First-principles data

Task: estimate the LDA result for tetragonal CaLi2 (space group I4/mmm).
Answer: near-Fermi-level density of states (DOS, window half-width ≈ 0.2 eV) 0.811 states/eV per atom

Q: What does r2SCAN give for tetragonal YSc2N3 (space group I4/mmm) ((001) in-plane biaxial strain of +0.8%)?
A: The cell volume per atom is 12.8 A^3/atom.

Q: What does WC give for cubic LiMgPtSn (space group F-43m)?
A: The E_form is -0.68 eV/atom.

Q: What does rev-vdW-DF2 give for monoclinic hafnium(IV) iodide (space group P2/c) (remark: without LO-TO splitting)?
A: The maximum zone-center phonon frequency (no LO-TO splitting) is 193 cm⁻¹.

Task: estimate the HSE06 result for trigonal CrNiSe2 (space group P-3m1).
Answer: highest spin magnetic moment among all atomic sites 3.248 Bohr magnetons

Task: estimate the CHGNet 0.3.0 (machine-learned potential) result for monoclinic ordered Zr0.25Ti0.75O2 (space group Cm) (+3% (010) biaxial strain, out-of-plane dimension fixed).
Answer: strain energy 20.55 meV/atom and average in-plane stress (tensile positive) 7.881 GPa

Q: What does r2SCAN give for Ti6AlSiC4 (space group P-6m2) (+3% biaxial strain in the (0001) plane, other dimensions held)?
A: The calculated band gap is 0.00 eV.

Task: estimate the PET-OMAD-S (machine-learned potential) result for hexagonal TiTaSi2 (space group P-6m2).
Answer: cell volume per atom 15.1 A^3/atom

Task: estimate the PBE+D4 result for tetragonal In2GaAs3 (space group I-4m2) ((001) in-plane biaxial strain of -1.2%).
Answer: strain energy 1.970 meV/atom and average in-plane stress (tensile positive) -1.006 GPa

Q: What does MACE-MPA-0 (machine-learned potential) give for trigonal ordered Mg0.5Hg0.5Te (space group P3m1)?
A: The lowest optical-branch frequency at the BZ center (negative for an imaginary mode) is 33.53 cm⁻¹.

Task: estimate the PBEsol result for cubic lithium bismuthide (+2.4% (001) biaxial strain, out-of-plane dimension fixed) (remark: doubtful).
Answer: reciprocal of the direction-averaged inverse hole effective mass 0.219 mₑ

Q: What does PBEsol give for monoclinic ordered Sn0.5GeSi1.5N4 (space group Pm) ((001) in-plane biaxial strain of -1.2%)?
A: The lattice parameter along the a axis is 7.759 Å, the lattice parameter b is 3.007 Å, the lattice parameter c is 8.029 Å, the density is 4.651 g/cc, the mean nearest-neighbour (NN) spacing is 1.771 Å and the d_min(N–first shell) is 1.696 Å.

Q: What does PBEsol give for Bi2RuFeO6 (space group R3) (+2% biaxial strain in the (0001) plane)?
A: The strain perpendicular to the (0001) plane is -3.323 %.

Task: estimate the WC result for orthorhombic ordered Hf0.25Zr0.25Ti0.5Si (space group Pmmm).
Answer: near-Fermi-level density of states (DOS, window half-width ≈ 0.2 eV) 0.563 states/eV per atom

Task: estimate the LDA result for VO2(B) (space group C2/m).
Answer: near-Fermi-level density of states (DOS, window half-width ≈ 0.4 eV) 0.461 states/eV per atom, degree of spin polarisation around EF 76.96 % and highest spin magnetic moment among all atomic sites 1.116 Bohr magnetons

Task: estimate the GW (G0W0@PBE) result for InSbSe2Te (space group R3m) (on the lattice of BiSbSe2Te).
Answer: calculated band gap 0.67 eV

Task: estimate the PBE+U result for Ca2CdMn2O7 (space group Cmcm).
Answer: lattice parameter along the a axis 19.19 Å, lattice parameter b 5.423 Å and lattice parameter c 5.356 Å

Task: estimate the r2SCAN result for TiNi4Al (space group F-43m).
Answer: density 7.175 g/cc, mean nearest-neighbour (NN) spacing 2.463 Å, lattice parameter along the a axis 6.593 Å and average Ni-site bond length (6 nearest neighbors) 2.331 Å

Task: estimate the PBE0@PBE result for trigonal ordered Mg0.25Cd0.25Zn0.5S (space group P3m1) (uniaxial strain ε = -0.75% along [11-20]).
Answer: calculated band gap 3.30 eV

Task: estimate the Stillinger-Weber (force field) result for trigonal ordered Cd0.5Zn0.5Se0.5Te0.5 (space group P3m1) (uniaxial strain ε = +2.4% along [11-20]).
Answer: lowest optical-branch frequency at the BZ center (negative for an imaginary mode) 68.24 cm⁻¹

Q: What does PBE give for CsI (space group Fm-3m)?
A: The cell volume per atom is 60.8 A^3/atom.
As measured, CsI (Pm-3m) has a volume of 47.62 Å³/atom (diffraction).

Q: What does HSE06 give for a sheet of bismuth(III) selenide?
A: The calculated band gap is 1.48 eV.

Q: What does LDA give for trigonal SnZr2WS8 (space group P3m1)?
A: The cell volume per atom is 19.9 A^3/atom.

Q: What does PBE give for orthorhombic ordered Mg0.75Zn0.25O (space group Imm2)?
A: The lowest optical-branch frequency at the BZ center (negative for an imaginary mode) is 164.6 cm⁻¹, the mean electronic dielectric constant ε∞ is 3.347 and the isotropically averaged refractive index n(λ → ∞) is 1.829.

Task: estimate the PBEsol result for trigonal divanadium nitride (space group P-31m) (at the lattice parameters of Ta2N).
Answer: calculated band gap 0.00 eV

Task: estimate the HSE06@PBE result for monoclinic ordered Sn0.5Si0.5O2 (space group Pc) ((001) in-plane biaxial strain of +2%).
Answer: calculated smallest valence-to-conduction band gap at the same k-point 4.334 eV

Q: What does r2SCAN give for CaSrHf2O6 (space group Pmm2)?
A: The E_form is -3.57 eV/atom.

Q: What does HSE06@PBE give for orthorhombic Sr2In2O5 (space group Ima2) (at the lattice parameters of Ba2In2O5)?
A: The calculated smallest valence-to-conduction band gap at the same k-point is 2.092 eV.

Task: estimate the LDA result for fcc copper (remark: doubtful: it includes the strain energy of another functional's geometry).
Answer: energy relative to hcp -8.94 meV/atom

Q: What does PBEsol give for trigonal Cd2PCl (space group P3m1)?
A: The lowest optical-branch frequency at the BZ center (negative for an imaginary mode) is 27.69 cm⁻¹.

Q: What does LDA give for monoclinic NbPdSi2 (space group P2_1/m) (P = 6 GPa)?
A: The near-Fermi-level density of states (DOS, window half-width ≈ 0.2 eV) is 0.386 states/eV per atom.

Task: estimate the PET-MAD-S 1.6 (machine-learned potential) result for rhombohedral TaNbCN (space group R3m).
Answer: cell volume per atom 11.1 A^3/atom